First-principles data

compound  space group  system  theory  remark  result  experiment
CsAlO2  Fd-3m  -  PBEsol  -  ρ 4.760 g/cm³; average distance from each atom to its closest neighbor 2.160 Å; a 8.121 Å; average distance from the Cs site to its 20 nearest neighbors 3.427 Å  a = 8.098 Å (diffraction)
RbCuO  I4/mmm  input structure in space group I4̄m2  PBE  doubtful: it includes the strain energy of another functional's geometry  relative total energy (I4/mmm phase taken as zero) -0.03 meV per atom  -
TaNbMoP₃  Amm2  uniaxial [100] strain of -2%  PET-MAD-S 1.6 (machine-learned potential)  -  total energy per atom referenced to zero strain 5.629 meV per atom; uniaxial stress (tension positive) -5.821 GPa  -
Cs2CuNbSe4  Fddd  +1.5% uniaxial strain along [001]  PBEsol  -  total energy per atom referenced to zero strain 0.347 meV per atom; uniaxial stress (tension positive) 0.264 GPa  -
ScNbO₄  P2₁  -  MACE-MPA-0 (machine-learned potential)  without LO-TO splitting  highest optical phonon frequency at Γ 744 cm^-1  -
MnSn₂  I4/mcm  (100) biaxial strain, ε = -0.75%  WC  -  density of electronic states g(E) within roughly 0.2 eV on either side of the Fermi level 0.541 states/eV per atom; spin polarisation near the Fermi level -31.17 %; largest local magnetic moment (spin contribution) 2.288 Bohr magnetons  unstrained MnSn2 (I4/mcm): ordered moment 2.33 μB (for Mn)
Al2O3  Pna21  +2.4% biaxial strain in the (010) plane, other dimensions held  r2SCAN  -  conduction-band effective mass 0.37 m₀  -
ZrSiC₂  P3m1  -  PBE  -  a 3.326 Å; c-axis length 11.24 Å; ρ 4.419 g/cm³; average distance from each atom to its closest neighbor 2.000 Å  -